Computed values

ZrMo5 (P4/mmm) by PBEsol → D_calc 9.769 g/cm3, ⟨d_NN⟩ 2.729 angstrom, a 3.165 angstrom, c lattice constant 9.686 angstrom, average distance from the Zr site to its 12 nearest neighbors 2.957 angstrom
monoclinic TaP4 (C2/c, monoclinic) by PBEsol → volume 16.9 A^3/atom
Rh2NiSb (I4/mmm) by PBEsol → min. optical phonon freq. at Γ (imag. as negative) 114.0 cm-1
rock-salt zirconium nitride, +1.5% equibiaxial strain in (111) by HSE06 → calculated energy gap 0.00 eV; vs experimental value: unstrained ZrN (Fm-3m): band gap = 0 eV (a metal, no gap)
triclinic GaInAu2SeTe3 (P1, triclinic), pressure: 6 GPa by PBEsol (remark: without LO-TO splitting) → highest-frequency Γ mode without LO–TO splitting 253 cm-1
tetragonal Sc2AgAsSe2 (I-4m2, tetragonal), uniaxially strained by +3% along [100] by DD-r2SCANH → calculated direct gap E_g,dir 2.616 eV
Ti5WGa2 (I4/mmm) by PBEsol → B_0 142 GPa
hexagonal NiTiGe (P-6m2, hexagonal) by r2SCAN → formation enthalpy -0.60 eV per atom
orthorhombic TiSc2O (Cmmm, orthorhombic) by BEEF-vdW → mean density of states in a window of roughly ±0.2 eV centred on E_F 0.820 states/eV per atom, average Fermi velocity 2.595 10⁵ m/s
triclinic InAlY2I8 (P-1, triclinic) by HSE06 → calculated energy gap 1.47 eV
tetragonal Sb2O2Te (I4/mmm, tetragonal) by LDA → volume 17.9 A^3/atom
tetragonal Ta2BaNaO6 (P4/mmm, tetragonal) by SevenNet-0 (machine-learned potential) (remark: without LO-TO splitting) → highest-frequency Γ mode without LO–TO splitting 659 cm-1
tetragonal PdKCsH2 (I4mm, tetragonal) by r2SCAN → hole effective mass m_h* harmonically averaged over directions 1.797 m_e
rhombohedral Ga2Mg2O5 (R3m, rhombohedral) by MACE-MPA-0+D3(BJ) (machine-learned potential) (remark: without LO-TO splitting) → highest-frequency Γ mode without LO–TO splitting 641 cm-1
cubic triiron silicide (Fm-3m, cubic) by PBEsol → net spin moment 1.18 μB per atom; vs experimental value: saturation moment per atom = 1.27 μB (D0_3, 6.5 K, bulk, prepared at 800 C)
rhombohedral InKC2O6 (R-3, rhombohedral) by r2SCAN+D3(BJ)-ATM → min. optical phonon freq. at Γ (imag. as negative) 107.5 cm-1, mean high-frequency relative permittivity 2.623, polarization-averaged long-wavelength refractive index 1.620, double refraction (n_e − n_o) -0.221
rhombohedral In7N3Sb4 (R3, rhombohedral) by PET-OMAD-S (machine-learned potential) → volume 24.2 A^3/atom
HfZrCr2Mo2 (Imm2) by PBEsol → B_0 202 GPa
Al3PAsSb (C222), -3% uniaxial strain along [010] by PET-OMat-S (machine-learned potential) → volume 24.4 A^3/atom
trigonal Mg3HgSe3Te (P3m1, trigonal) by r2SCAN → volume 28.6 A^3/atom
orthorhombic K4BrCl3 (Imm2, orthorhombic) by r2SCAN → volume 40.1 A^3/atom
tetragonal Sn2ZnY (P4/nmm, tetragonal), -0.5% equibiaxial strain in (001) by MACE-MPA-0 (machine-learned potential) → min. optical phonon freq. at Γ (imag. as negative) 49.00 cm-1
monoclinic RbAsS2 (Cc, monoclinic) by HSE06 → average distance between As and its 3 nearest neighbours 2.270 angstrom
hcp Cd (P63/mmc) by PBEsol → min. optical phonon freq. at Γ (imag. as negative) 37.98 cm-1